First-principles data

crystal; symmetry; case; functional; result; expt.
Mo2S3Te; P2/m; -; r2SCAN+D3(BJ); "lattice constant a 5.606 Å; lattice constant b 3.257 Å; lattice constant c 12.96 Å"; -
cubic Laves phase Co2Ti; -; substitutional Cr on the Ti site (Cr_Ti), site fraction 1/8; r²SCAN; "lattice constant a 6.677 Å; mean distance from the doped site to its 16 nearest neighbours 2.783 Å; change in volume per atom 4.579 %"; -
ZnAuHf4C2; P-6m2, No. 187; substitutional B on the C site (B_C), site fraction 1/8; r²SCAN; "lattice constant a 3.282 Å; lattice constant c 14.11 Å; mean distance from the doped site to its 6 nearest neighbours 2.316 Å; change in volume per atom 0.760 %"; -
CuPN2; I-42d, No. 122; -; HSE06; "lattice constant a 4.483 Å; lattice constant c 7.621 Å"; a = 4.503, c = 7.616 Å (powder X-ray diffraction)
Al3InB4As8; Cm, No. 8; substitutional S on the As site (S_As) (site 6 of 8), site fraction 1/24; r²SCAN; "lattice constant a 6.531 Å; lattice constant b 3.759 Å; lattice constant c 24.93 Å; mean distance from the doped site to its 4 nearest neighbours 2.608 Å; change in volume per atom 1.056 %"; -
AlGa3In2N6; R3, No. 146; substitutional O on the N site (O_N) (site 4 of 4), site fraction 1/12; r²SCAN; "lattice constant a 5.736 Å; lattice constant c 16.08 Å; mean distance from the doped site to its 4 nearest neighbours 2.092 Å; change in volume per atom 1.413 %"; -
Zr2MoSi2; P4/mbm; C substituting for Si, 1 in 12; r²SCAN; "lattice constant a 6.670 Å; lattice constant c 3.762 Å; mean distance from the doped site to its 9 nearest neighbours 2.581 Å; change in volume per atom -2.229 %"; -
TiAl2; I41/amd; V substituting for Ti, 1 in 8; r²SCAN; "lattice constant a 3.936 Å; lattice constant c 24.06 Å; mean distance from the doped site to its 12 nearest neighbours 2.795 Å; change in volume per atom -1.103 %"; -
TaHf2TiSe8; P2/m, No. 10; substitutional Sb on the Se site (Sb_Se) (site 2 of 4), site fraction 1/16; r2SCAN+D3(BJ); "lattice constant a 6.314 Å; lattice constant b 3.638 Å; lattice constant c 12.44 Å; mean distance from the doped site to its 3 nearest neighbours 2.809 Å; change in volume per atom 0.880 %"; -
NiSi2; Fm-3m, No. 225; substitutional In on the Ni site (In_Ni), site fraction 1/16; r²SCAN; "lattice constant a 5.456 Å; mean distance from the doped site to its 8 nearest neighbours 2.628 Å; change in volume per atom 4.325 %"; -
Ta2Nb2CN3; P-3m1; O substituting for N (next to 6 Ta), 8.33% O; r²SCAN; "lattice constant a 3.079 Å; lattice constant c 10.84 Å; mean distance from the doped site to its 6 nearest neighbours 2.387 Å; change in volume per atom 0.721 %"; -
AlGaB2N4; P3m1, No. 156; substitutional Pb on the Ga site (Pb_Ga) (site 2 of 2), 25% Pb substitution; r²SCAN; "lattice constant a 2.880 Å; lattice constant c 19.48 Å; mean distance from the doped site to its 4 nearest neighbours 2.271 Å; change in volume per atom 4.332 %"; -